First-principles data

## Fe2AlGa3O8 (#166)
DFT (r2SCAN) results
remark: not the ground state
average volume per atom: 10 Å³/atom

## Cs3TlF4 (#160), +2% biaxial strain in the (0001) plane
DFT (PBEsol) results
energy relative to the unstrained structure: 1.956 meV per atom
mean in-plane stress σ∥ (positive = tensile): 0.601 GPa

## Mo4S2Se5Te (#156)
rVV10 results
heat of formation: -0.4 eV per atom

## KNaLiAs (#160)
DFT (PBEsol) results
lowest zone-center optical phonon frequency (negative if imaginary): 88.44 cm-1

## BTe (#164)
HSE06+D3 results
density ρ: 5.412 g/cm³
avg. NN distance rNN: 1.982 Å
cell parameter a: 3.548 Å
c: 7.793 Å
mean bond length between the Te site and its 3 nearest neighbours: 2.285 Å

## Al3AsSb2 (#164)
hybrid DFT (HSE06) results
density of states within about 0.2 eV of the Fermi energy: 0.334 states/eV per atom

## InHgBi2P2 (#6), on the lattice of InHgBi2As2
DFT (PBEsol) results
density of states within about 0.2 eV of the Fermi energy: 0.440 states/eV per atom

## zincblende ZnSe, +1.5% uniaxial strain along [110]
DFT (r2SCAN) results
average volume per atom: 23 Å³/atom
experiment: unstrained ZnSe (F-43m): volume 22.55 Å³/atom (diffraction)

## Hf3Sc5In (Imm2)
hybrid DFT (HSE06) results
computed Eg: 0.0 eV

## MgHg3Se3Te (Pmm2)
rMS-RPBEl results
average volume per atom: 31 Å³/atom

## CaSn2 (#164), +4.5% uniaxial strain along [11-20]
WC results
computed Eg: 0.0 eV

## YCoAl2 (Cmcm)
DFT (r2SCAN) results
cell parameter a: 4.003 Å
b lattice parameter: 10.16 Å
c: 6.947 Å
density ρ: 4.745 g/cm³
avg. NN distance rNN: 2.536 Å
shortest center-to-vertex distance in the Al coordination polyhedron: 2.453 Å

## YZrPtPd (#216)
vdW-DF2 results
heat of formation: -0.9 eV per atom

## BaPt4Zn (#216)
HSE12s+SOC results
average volume per atom: 19 Å³/atom

## CrSi2 (#70), +3% biaxial strain in the (001) plane
GAM results
lowest zone-center optical phonon frequency (negative if imaginary): 197.8 cm-1

## BaSrPd2Ag (#5)
DFT (r2SCAN) results
average volume per atom: 26 Å³/atom

## InGa2AlSb4 (#38)
MACE-MPA-0 (machine-learned potential) results
polycrystalline shear modulus in the Voigt-Reuss-Hill approximation: 22.99 GPa
VRH-averaged elastic modulus E: 59.29 GPa
VRH Poisson's ratio: 0.290
Vickers hardness (empirical model): 3.471 GPa
speed of sound (longitudinal, polycrystalline): 3.905 km s⁻¹
vt (polycrystal): 2.125 km s⁻¹

## YPd2ZnGa2 (P-3m1)
DFT (LDA) results
density of states within about 0.2 eV of the Fermi energy: 0.429 states/eV per atom

## BaIrNiAu (#160)
DFT (r2SCAN) results
average volume per atom: 23 Å³/atom

## SiGe (#164), -0.75% biaxial strain in the (0001) plane
BEEF-vdW results
average volume per atom: 22 Å³/atom

## TaIr (#123), +1.5% uniaxial strain along [100], other dimensions held
mBEEF results
density of states within about 0.2 eV of the Fermi energy: 0.696 states/eV per atom
average Fermi velocity: 6.630 10⁵ m/s
energy relative to the unstrained structure: 4.963 meV per atom
uniaxial stress (+ tensile, − compressive): 7.018 GPa

## BeCu2SiTe4 (#82)
DFT (r2SCAN) results
remark: without LO-TO splitting
maximum zone-center phonon frequency (no LO-TO splitting): 438 cm-1

## MoZnAl2 (I-4m2)
LDA+SOC results
remark: doubtful: the average over energy may be far from the value at the Fermi level itself, and can even change the other way
density of states within about 0.2 eV of the Fermi energy: 0.131 states/eV per atom

## RbLi2YCl6 (#148), +3.6% shear strain between [0001] and [1-100]
PET-OMAD-S (machine-learned potential) results
remark: without LO-TO splitting
maximum zone-center phonon frequency (no LO-TO splitting): 316 cm-1

## Mn4Pt3Ni (#123), on the lattice of Mn4Co3Ni
MACE-MPA-0 (machine-learned potential) results
remark: without LO-TO splitting
maximum zone-center phonon frequency (no LO-TO splitting): 333 cm-1

## zincblende CdTe (#216), -2% biaxial strain in the (111) plane
LC-ωPBE results
computed Eg: 6.0 eV
experiment: unstrained CdTe (zinc blende, F-43m): band gap 1.5 eV

## BaAuO2 (C2/m)
PBEsol+D3 results
computed direct band gap: 1.356 eV

## Pb2CdSnSe4 (#160), +1.6% uniaxial strain along [0001]
MACE-MPA-0 (machine-learned potential) results
remark: without LO-TO splitting
maximum zone-center phonon frequency (no LO-TO splitting): 165 cm-1

## orthorhombic SiS2
PET-OMAD-S+D3(BJ) (machine-learned potential) results
lowest zone-center optical phonon frequency (negative if imaginary): 90.80 cm-1

## Ti2TaNbGe4As4 (I4mm)
hybrid DFT (HSE06) results
density of states within about 0.4 eV of the Fermi energy: 0.223 states/eV per atom
maximum zone-centre vibrational frequency of the computational cell: 317.5 cm-1
energy of mixing ΔE_mix (reference states: TiNbGe2As2 and TiTaGe2As2, both in space group P4mm): -0.307 meV per atom

## Sr3SSe2 (#164)
PBE0 results
computed direct band gap: 4.367 eV

## Zn2Sc3InO8 (R-3m), on the lattice of Zn2Al3InO8
hybrid DFT (HSE06) results
computed direct band gap: 5.182 eV